| crystal | symmetry | system | functional | remark | calculated smallest direct gap [eV] | observed |
|---|---|---|---|---|---|---|
| chalcopyrite BeSiAs2 | - | - | HSE06@PBE | - | 1.682 | - |
| SnPbO3 | P4mm | on the lattice of PbTiO3 | r²SCAN+rVV10 | - | 3.321 | unstrained SnPbO3 (Fd-3m): band gap 2.8 eV (powder, UV-vis diffuse reflectance) |
| cubic perovskite SnCsF3 | - | - | DFT (r2SCAN) | - | 1.652 | - |
| BN | P-6m2 | - | HSE03 | - | 5.569 | BN (hexagonal layered, P63/mmc): smallest direct gap 6.36 eV (film, 300 K, photocurrent excitation spectroscopy) |
| Li2ZnOSe | P4/mmm | +2.4% uniaxial strain along [100], other dimensions held | PBE0 | doubtful: the step to a band edge, which was taken from another method's bands, may not hold here | 2.017 | - |
| B2NP | P3m1 | -1% biaxial strain in the (11-20) plane | HSE06@PBE | - | 1.775 | - |
| TiGe2O6 | C2 | +1.5% uniaxial strain along [001] | DFT (PBEsol) | - | 4.203 | - |
| LiInO2 | P41212 | - | DFT (PBEsol) | - | 1.722 | - |